Computed values

According to r2SCAN, Zr4Y2C3N3 [#164] has a volume of 13.4 Å³/atom. According to our DFT code (r2SCAN), a solid solution of 15 mol% GaP in GaAs, Be-doped at a level of 10^19.3 cm⁻³, grown under hydrogen (10^−1 bar, 1000 °C, anion share 0.9) and thermally annealed at 550 °C has a log₁₀ of the hole density in cm⁻³ of 19.30. According to r2SCAN, Li2PdO2 [Immm] has a volume of 10.3 Å³/atom. Measurements on it find a volume of 10.41 Å³/atom (diffraction). At the r2SCAN level, PdF4 [#109] shows a volume of 12.6 Å³/atom. In experiments on PdF4 (Fdd2), the volume is 12.57 Å³/atom (diffraction). According to VASP (PBE, initial state), NC–Si–O–Si–F dimers has a N 1s BE shift of -0.89 eV. At the r2SCAN level, Ti2LaNaO6 [#11] shows a net magnetic moment μ of 0.00 μB per atom. According to PBE, Co2CaSi2 [#139] has a theoretical density of 4.73 g/cm³, an energy relative to the most stable decomposition products of -40 meV/atom, a cohesive energy per atom of 4.83 eV atom⁻¹ and a N(EF) of 0.40 per eV per atom. According to r2SCAN+rVV10, delafossite InAgO2 [#166] has a volume of 14.6 Å³/atom. Experiment gives it a volume of 14.63 Å³/atom (diffraction). According to r2SCAN, Ge: germanium with 2 N and 1 Si added, in charge state +2, structure 14f928 has an energy relative to the starting structure of -4.09 eV. At the PBE level, the (001) face of Ba2Si [#62] shows a γ_surf of 0.39 J/m^2. At the r2SCAN+rVV10 level, CuAlTe2 [I-42d] shows a volume of 27.0 Å³/atom. According to our DFT code (r2SCAN), magnesium-doped GaN with a dopant concentration of 10^15.8 cm⁻³, annealed at 800 °C after growth at 1250 °C, an anion share of 0.9 and a hydrogen partial pressure of 10^−2 bar (remark: hydrogen from H2 or its compound with the anion, whichever gives it the lower chemical potential) has a Fermi level position at 300 K of 0.259 eV and an acceptor ionization energy EA of 0.218 eV. At the r2SCAN+rVV10 level, the (110) surface of zinc-blende ZnSe [F-43m] shows an ionisation energy of 5.95 eV. In the lab, the (110) surface of ZnSe (F-43m) shows an ionisation energy of 6.82 eV ((110) face, photothreshold). At the an optimally tuned hybrid with spin-orbit coupling level, CaOHI [#62] shows a calculated Eg of 6.41 eV. At the r2SCAN level, ReCsO4 [#88] shows an electronic dielectric permittivity εel (r2SCAN meta-GGA) of 2.55. At the PBE level, BiBa3O [#221] shows a volume of 32.8 Å³/atom.